## Mo$_2$TiTa [#65]
PET-OMat-S (machine-learned potential) results
polycrystalline shear modulus in the Voigt-Reuss-Hill approximation: 45.69 GPa
E$_{VRH}$: 127.0 GPa
Hill-averaged Poisson ratio: 0.389
aggregate compressional wave velocity V$_P$: 4.874 km/s
v$_t$ (polycrystal): 2.075 km/s
θ$_D$ from the mean sound velocity: 274.5 K

## SrCaPt2Ge2Si4 [Amm2]
WC results
calculated band gap: 0.00 eV

## ordered CdS$_{0.2}$Te$_{0.8}$ [#82], sheared by +2.25% between the [001] and [110] axes
AM05 results
E$_{strained}$ − E$_{unstrained}$: 1.027 meV/atom
shear component of the stress tensor: 0.454 GPa

## B1 sodium bromide, +1% uniaxial strain parallel to [110]
r2SCAN meta-GGA results
ρ$_{calc}$: 3.260 g cm⁻³
mean nearest-neighbour (NN) spacing: 2.962 Å
smallest first-neighbour distance of sodium: 2.962 Å
distance from sodium to the furthest atom in its first coordination sphere: 2.975 Å
average strain perpendicular to the loading direction: -0.274 %
experiment: unstrained NaBr (rock salt, Fm-3m): density = 3.205 g/cm³ (295 K, X-ray density)

## Si$_5$C$_3$ [#121], +3% uniaxial strain parallel to [001]
non-SCC DFTB (tight binding) results
E$_{strained}$ − E$_{unstrained}$: 6.265 meV/atom
uniaxial stress (tension positive): 4.494 GPa

## LaCoRh [Imma]
r2SCAN meta-GGA results
remark: not the ground state
ρ$_{calc}$: 9.254 g cm⁻³
mean nearest-neighbour (NN) spacing: 2.727 Å
lattice parameter a: 5.008 Å
cell length b: 5.768 Å
lattice parameter c: 7.472 Å
mean Co-site bond distance (CN = 6): 2.616 Å

## ordered RaSr$_{0.5}$Ca$_{0.5}$Br$_4$ [#12]
SG4 results
remark: doubtful: it includes the strain energy of another functional's geometry
E$_{form}$: -2.14 eV/atom

## MgCdSe2 [Cm]
GLLB-SC results
calculated band gap: 2.91 eV

## ordered In$_{0.2}$Al$_{0.4}$Ga$_{0.4}$P$_{0.2}$As$_{0.8}$ [#8]
PET-OMAD-S (machine-learned potential) results
average volume per atom: 23.3 A^3/atom

## half-Heusler BiCoZr, +1% uniaxial strain parallel to [110]
TASK results
calculated band gap: 1.27 eV

## FeSi-type ruthenium monosilicide, +1.5% (001) biaxial strain
DFT (PBEsol) results
remark: doubtful: the gap is so narrow that the bands may be crossed or inverted
calculated minimum vertical band gap: 0.330 eV
experiment: unstrained RuSi (P213): band gap = 0.26 eV (electrical transport)

## GaHgTeI [#156]
HSE06+D3 results
calculated band gap: 1.55 eV

## Ga$_2$Zn$_2$LuSr [#164]
DFT (PBEsol) results
average volume per atom: 21.1 A^3/atom

## ordered Hf$_{0.5}$Ti$_{0.5}$V$_2$ [#216]
HSE06 hybrid DFT results
calculated band gap: 0.00 eV

## YLa$_2$F$_3$At$_6$ [#8]
PET-MAD-S 1.6+D3(BJ) (machine-learned potential) results
E$_{form}$: -2.53 eV/atom

## TiWSi$_4$ [#129]
r2SCAN+SOC results
average DOS within approximately ±0.4 eV of the Fermi level: 0.344 states/eV per atom

## LaScSe3 [Pnma]
optB88-vdW results
remark: doubtful: it includes the strain energy of another functional's geometry
E$_{form}$: -1.98 eV/atom

## VWP2 [P-3m1]
PET-OMat-S (machine-learned potential) results
bulk modulus: 189 GPa

## ordered MgSe$_{0.25}$Te$_{0.75}$ [#160]
SCAN+rVV10 results
calculated minimum vertical band gap: 2.509 eV

## Nb2O5 [C2/m], +3% uniaxial strain along [001]
r2SCAN+D3(BJ) results
wavenumber of the lowest-lying optical phonon at the Brillouin zone centre (negative if imaginary): 76.63 1/cm
mean high-frequency relative permittivity: 4.029
mean long-wavelength refractive index: 2.007
experiment: unstrained Nb2O5 (B, C2/c): refractive index = 2.64 (at 632.8 nm)

## Rh$_3$ScB$_2$ [#191]
r2SCAN meta-GGA results
average DOS within approximately ±0.2 eV of the Fermi level: 0.393 states/eV per atom
direction-averaged Drude plasma frequency: 4.580 eV
in-plane Drude plasma frequency: 3.117 eV
ω$_p$ ∥ c: 6.596 eV
orientationally averaged ρλ figure of merit: 12.68 10⁻¹⁶ Ω m²
in-plane ρλ product: 25.32 10⁻¹⁶ Ω m²

## Pb$_2$SnPd$_6$Ca$_3$ [#71]
MACE-MPA-0 (machine-learned potential) results
polycrystalline shear modulus in the Voigt-Reuss-Hill approximation: 18.24 GPa
E$_{VRH}$: 49.99 GPa
highest Gamma-point phonon wavenumber of the calculated cell: 200.5 1/cm
energy of mixing ΔE$_{mix}$ (reference states: CaPd$_2$Sn and CaPd$_2$Pb, both in space group R-3m): -3.337 meV/atom
Hill-averaged Poisson ratio: 0.370
aggregate compressional wave velocity V$_P$: 3.170 km/s

## Rh$_2$TaHf$_3$ [#123]
vdW-DF2 results
E$_{form}$: -0.59 eV/atom

## Zn$_2$CdCu$_3$Te$_6$ [#156]
r2SCAN meta-GGA results
ρ$_{calc}$: 5.998 g cm⁻³
mean nearest-neighbour (NN) spacing: 2.600 Å
lattice parameter a: 4.226 Å
lattice parameter c: 21.47 Å
mean Te-site bond distance (CN = 4): 2.625 Å

## ZnPtCaSr [#216]
HSE06 hybrid DFT results
calculated band gap: 0.00 eV

## ordered Ba$_{0.5}$Sr$_{1.5}$MgAs$_2$ [#8], +1.5% uniaxial strain parallel to [001]
r2SCAN meta-GGA results
calculated band gap: 1.44 eV

## AlInCaGe$_2$ [#156]
PET-OMAD-S (machine-learned potential) results
wavenumber of the lowest-lying optical phonon at the Brillouin zone centre (negative if imaginary): 65.29 1/cm

## Ag$_2$SiSeTe$_2$ [#36]
DFT (PBEsol) results
remark: without LO-TO splitting
ω$_{max}$(Γ): 368 1/cm

## AlLiRb$_2$Cl$_6$ [#225]
DFT (PBEsol) results
static dielectric constant ε$_0$: 11.1

## HfSSe [#156], -3% (0001) biaxial strain
GW (G0W0@r2SCAN) results
calculated minimum vertical band gap: 2.344 eV

## TiNi martensite, -1% uniaxial strain parallel to [100]
r2SCAN meta-GGA results
average volume per atom: 13.5 A^3/atom
experiment: unstrained TiNi (P21/m): volume = 13.68 Å³/atom (diffraction)

## SrSbAs [P3m1], on the lattice of BaSbAs
r2SCAN+D3(BJ) results
average DOS within approximately ±0.2 eV of the Fermi level: 0.249 states/eV per atom